Simulation summary

According to r²SCAN+rVV10, U3Os3Sb4 [I-42d] has a maximum local moment m_max of 2.01 μ_B, a μ_0M_s of 0.13 T, an unsigned degree of spin polarisation at EF of 1 % and an energy change from FM to the most stable non-FM ordering of -51 meV per magnetic atom.
According to PBE+U, rhombohedral Na₄Ni₃MnO₈ [No. 166] has a maximum local moment m_max of 2.85 μ_B, a μ_0M_s of 0.48 T, an unsigned degree of spin polarisation at EF of 100 % and an energy change from FM to the most stable non-FM ordering of 4 meV per magnetic atom.
At the r²SCAN+rVV10 level, hexagonal VSe [No. 194] (no spin) shows a theoretical density of 7.00 g/cm³, a cohesive energy of the solid of 4.42 eV/atom and a total DOS at the Fermi energy of 0.897 per eV per atom.
According to r²SCAN+rVV10, orthorhombic CaBiUN₂ [No. 63] has a calculated band-gap energy of 0.00 eV.
According to r²SCANh, monoclinic KAgC₂O₅ [No. 4] has a calculated direct band gap of 4.64 eV, a theoretical density of 3.54 g/cm³ and an E_compound − E_competing phases of 40 meV atom⁻¹.
According to r2SCAN meta-GGA, orthorhombic RbCrON [No. 24] has a net magnetic moment μ of 0.00 μB per atom.
In experiments on Y2O3 (C2/m), the density is 5.41 g/cm³ (monoclinic, theoretical (X-ray) density). In experiments on Y2O3 (cubic, Ia-3), the cohesive energy is 7.27 eV per atom (atomization enthalpy at 298 K, thermochemical cycle). According to r2SCAN meta-GGA, B-type Y₂O₃ has a theoretical density of 5.45 g/cm³, an E_compound − E_competing phases of 34 meV atom⁻¹ and a cohesive energy of the solid of 7.19 eV/atom.
According to r2SCAN meta-GGA, rhombohedral Ca₂Ag₆Al₁₁ [No. 166] has a V/N of 18.1 Å³ per atom.
At the r²SCAN+U level, Fe2TiO5 [P-1] shows a maximum local moment m_max of 4.02 μ_B, a μ_0M_s of 0.69 T and an energy change from FM to the most stable non-FM ordering of -109 meV per magnetic atom.
At the GGA-PBE level, rhombohedral YNi₁₂B₆ [No. 166] shows a net magnetic moment μ of 0.00 μB per atom.
According to r2SCAN meta-GGA, hexagonal NiPI₇ [No. 173] has a formation energy per atom of -0.15 eV/atom.
At the r2SCAN meta-GGA level, cubic NaTl₂AlF₆ [No. 225] shows a V/N of 14.3 Å³ per atom.
Measurements on AgIO3 (orthorhombic, Pca21) find a density of 5.89 g/cm³. According to r2SCAN meta-GGA, tetragonal AgIO₃ [No. 87] has a theoretical density of 5.28 g/cm³ and a cohesive energy of the solid of 2.76 eV/atom.
According to HSE06 hybrid DFT, trigonal Na₂SnSe₂ [No. 164] has a calculated direct band gap of 1.87 eV, a theoretical density of 4.02 g/cm³ and an E_compound − E_competing phases of 124 meV atom⁻¹.
At the r²SCAN+rVV10 level, monoclinic Mo₅O₁₄Cl₂ [No. 7] shows a bulk modulus K of 24 GPa.
According to r²SCAN+rVV10, orthorhombic Mn₃TiO₂N₂ [No. 31] has a V/N of 12.4 Å³ per atom.
In experiments on Cu2GeSe3 (tetragonal), the density is 5.63 g/cm³ (X-ray density, X-ray diffraction). At the r2SCAN meta-GGA level, monoclinic Cu₂GeSe₃ [No. 9] shows a theoretical density of 5.61 g/cm³, an E_compound − E_competing phases of 12 meV atom⁻¹ and a cohesive energy of the solid of 3.50 eV/atom.
At the r²SCAN+rVV10 level, monoclinic Pb₂Au₄SeS₃ [No. 5] shows a V/N of 24.3 Å³ per atom.
At the HSE06 hybrid DFT level, monoclinic Mn₂SnSe₄ [No. 12] shows a calculated band-gap energy of 0.55 eV.
At the HSE06 hybrid DFT level, cubic Tl₂HgF₆ [No. 216] shows a calculated direct band gap of 2.91 eV.
At the r2SCAN meta-GGA level, B2CSe [I-42d] shows a net magnetic moment μ of 0.00 μB per atom.
According to r²SCANh, orthorhombic KLaAlF₇ [No. 19] has a net magnetic moment μ of 0.00 μB per atom.
At the HSE06 hybrid DFT level, LiIO4 [P21/c] shows a calculated direct band gap of 2.59 eV.
According to r²SCAN+rVV10, orthorhombic K₂CrP₂ [No. 72] has a theoretical density of 2.40 g/cm³, an E_compound − E_competing phases of 27 meV atom⁻¹ and a cohesive energy of the solid of 3.02 eV/atom.
According to r²SCAN+rVV10, rhombohedral ErYN₂ [No. 166] (remark: 4f moments left out) has a net magnetic moment μ of 0.00 μB per atom.
At the r²SCAN+rVV10 level, BaSF [Cmce] shows a theoretical density of 4.46 g/cm³ and a cohesive energy of the solid of 5.02 eV/atom.
According to r2SCAN meta-GGA, cubic MnCoNiAl [No. 216] has a calculated band-gap energy of 0.00 eV.
At the r2SCAN meta-GGA level, monoclinic AgF₂ [No. 5] shows a net magnetic moment μ of 0.00 μB per atom.
Measurements on CrI2 (Cmc21) find a volume of 33.43 Å³/atom (diffraction). According to r²SCAN+rVV10, rhombohedral CrI₂ [No. 148] has a V/N of 31.9 Å³ per atom.
As measured, BAsO4 (I-4) has a bulk modulus of 49 GPa (powder, high-pressure X-ray diffraction). According to GGA-PBE, cristobalite-type BAsO₄ [No. 82] has a bulk modulus K of 53 GPa.
At the r2SCAN meta-GGA level, monoclinic LiIr₂O₆ [No. 15] shows a theoretical density of 6.93 g/cm³, a cohesive energy of the solid of 4.54 eV/atom and a total DOS at the Fermi energy of 0.31 per eV per atom.
At the r2SCAN meta-GGA level, monoclinic La₂Fe₂Si₂C [No. 12] shows a V/N of 18.2 Å³ per atom.